Crystal & Symmetry & Case & Method & Remark & Result & experimental value \\
\hline
BiSb3Si6S18 & P3 & - & PET-MAD-S 1.6 (machine-learned potential) & doubtful: the cell and its end members may not have kept one structure & energy of mixing from Bi2Si3S9 and Sb2Si3S9 in the P63/m structure 0.993 meV/atom & - \\
D022 niobium trialuminide & - & Au dopant on a Nb site, on 1 of 9 sublattice sites & GGA-PBEsol & - & density of states within about 0.4 eV of the Fermi level 0.222 states/eV per atom & - \\
silicon disulfide & #15 & - & B3PW91 & - & calculated band gap 4.25 eV & - \\
MoP & P3m1 & Pb substituting for Mo, 1 in 18 & r2SCAN+rVV10 & - & substitution energy 6.14 eV & - \\
TiCu2Al & Fm-3m & - & r²SCAN & - & lattice constant a 5.981 Å; density 6.271 g/cm³; mean distance to the nearest neighbour 2.590 Å; shortest distance between two atoms 2.590 Å & a = 6.024 Å \\
SrSc2In3 & P4/mmm & neutral Sc-on-In antisite (13-fold site), 24-atom cell & HISS & - & density of states within about 0.4 eV of the Fermi level 0.620 states/eV per atom & - \\
perovskite zinc metagermanate & #62 & Cu dopant on a Ge site, on 1 of 8 sublattice sites & r2SCAN+rVV10 & - & net spin moment of the cell 1 μB; largest spin moment on one atom 0.554 μB & - \\
TiRu$_2$Ni$_2$Al$_3$ & #8 & Mo dopant on a Ti site, on 1 of 4 sublattice sites & r2SCAN+rVV10+SOC & - & substitution energy 2.31 eV & - \\
cobalt antimonate & #162 & (11-20) surface, 10.4 Å thick film & HLE16 & not the ground state & largest spin moment on one atom 2.648 μB & - \\
NbTi$_2$Si$_3$C$_6$ & #156 & - & r²SCAN & - & lattice constant a 3.201 Å; lattice constant c 16.12 Å & - \\
In2GaAl2As5 & I-4m2 & - & r²SCAN & - & lattice constant a 4.126 Å; lattice constant c 29.33 Å & - \\
Ga$_2$AlN$_2$P & #44 & (100) surface, 10.2 Å thick film & HSE & - & calculated band gap 2.63 eV & - \\
Mg$_2$HgSe$_3$ & #9 & (010) surface, 12.7 Å thick film & LDA & doubtful: it includes the strain energy of another functional's geometry & surface energy 0.43 J/m² & - \\
c-zirconium(IV) nitride & - & - & WC & doubtful: it includes the strain energy of another functional's geometry & formation energy -1.70 eV per atom & - \\
CuBi$_3$O$_6$ & #10 & - & HSE & - & calculated smallest direct gap 1.590 eV & - \\
WMo$_{14}$Al & #123 & neutral O interstitial, periodic cell with 32 atoms & GGA-PBEsol & - & density of states within about 0.4 eV of the Fermi level 0.578 states/eV per atom & - \\
Au4In2Sb & P21/m & neutral Au vacancy (10-fold site), 28-atom cell & r²SCAN & - & density of states within about 0.4 eV of the Fermi level 0.385 states/eV per atom & - \\
Y2FeCo3 & P63/mmc & (10-10) surface, 4.4 Å film & optPBE-vdW & - & work function 3.12 eV & - \\
AsSeCl & C2/m & - & HSE12 & - & mean electron effective mass 0.56 electron masses & - \\
orthorhombic PVO$_4$ & #63 & neutral P monovacancy, periodic cell with 36 atoms & r²SCAN & not the ground state & mean outward shift of the defect site's first shell of neighbours 0.225 Å; largest shift of a host atom 0.274 Å & - \\
TiCoNi4Al4 & Cm & (010) surface, 8.1 Å film & r²SCAN & - & work function 4.74 eV & - \\
CsCl-type LaAg & #221 & (110) surface, 15.9 Å thick film & r2SCAN+SOC & - & density of states within about 0.2 eV of the Fermi level 0.982 states/eV per atom & - \\
K$_2$PbHgCl$_6$ & #146 & - & TASK & - & calculated widest gap near the Fermi level 2.711 eV; calculated gap between filled and empty levels 2.711 eV & - \\
indium phosphate & #141 & Cd dopant on an In site, on 1 of 6 sublattice sites & PET-OMat-S+D3(BJ) (machine-learned potential) & - & substitution energy 2.59 eV & - \\